DFT results

| compound | symmetry | system | method | remark | result | observed |
|---|---|---|---|---|---|---|
| HgSeWO6 | P-421m | - | PBE | - | calculated band gap 2.15 eV | - |
| ordered AlP0.375As0.625 | Pm | uniaxial strain ∥ [001]: -1.2% | GFN1-xTB (tight binding) | - | energy relative to the unstrained cell 0.999 meV/atom; uniaxial stress, positive in tension -1.240 GPa | - |
| Sn2Fe | Fmmm | uniaxial strain ∥ [001]: -2% | PBEsol | - | magnetic moment 0.00 μB/atom | - |
| Zn2Hg3MgS6 | P3m1 | - | PBEsol | doubtful: it includes the strain energy of another functional's geometry | formation energy -0.56 eV/atom | - |
| PbZrBa2O6 | P4/mmm | at the lattice parameters of Ba2ZrTiO6 | PBE | - | mean distance to the nearest neighbour 2.221 Å; mean distance from the Pb site to its 6 nearest neighbours 2.079 Å | - |
| Sn | Pm-3m | at 1 GPa | PBE | - | shear modulus (Hill average) 12.54 GPa; Young's modulus (Hill average) 34.79 GPa; elastic constant C11 119.5 GPa; elastic constant C12 17.30 GPa; elastic constant C44 2.08 GPa; Poisson's ratio (Hill average) 0.387 | Sn (I41/amd) at ambient pressure: shear modulus = 20 GPa, Young's modulus = 44.3 GPa (298 K, commercially pure), Poisson's ratio = 0.36 |
| AlGa2PAs2 | P3m1 | ε_biax = +1.5% in the (11-20) plane | GFN1-xTB (tight binding) | - | volume 23.3 Å³/atom | - |
| WN | P63mc | - | PET-OMat-S (machine-learned potential) | - | formation energy -0.28 eV/atom | WN (phase not stated): formation enthalpy = -24 kJ/mol |
| lanarkite (Pb2SO5) | - | ε_biax = +1% in the (001) plane | HSE06@PBE | - | calculated smallest direct gap 4.459 eV | - |
| ordered In0.4Ga0.6N | C2 | - | LDA | doubtful: it includes the strain energy of another functional's geometry | formation energy -0.53 eV/atom | - |
| HfGeO4 | P4/nbm | - | PBE | - | calculated band gap 3.82 eV | - |
| CoAgK2F6 | Fm-3m | - | PBEsol | doubtful: the average over energy may be far from the value at the Fermi level itself, and can even change the other way | density of states within about 0.2 eV of the Fermi level 0.981 states/eV per atom | - |
| HfTiVN3 | I4mm | -0.5% biaxial strain in the (001) plane | PBEsol | - | strain normal to the (001) plane 0.249 % | - |
| ordered W0.5Mo0.5SSe | P3m1 | ε_biax = -4.5% in the (0001) plane, all other strains zero | PBE+D3(BJ) | - | mean distance to the nearest neighbour 2.419 Å; shortest distance from Mo to its first shell of neighbours 2.372 Å; longest distance from Mo to its first shell of neighbours 2.500 Å | - |
| ordered Sc0.25In0.5Al0.25N | Cmmm | - | r2SCAN | - | volume 11.4 Å³/atom | - |
| Ni3Pt3Fe2 | Pmmm | - | MACE-MPA-0 (machine-learned potential) | - | lowest optical phonon at the zone centre (negative if imaginary) 94.59 cm⁻¹ | - |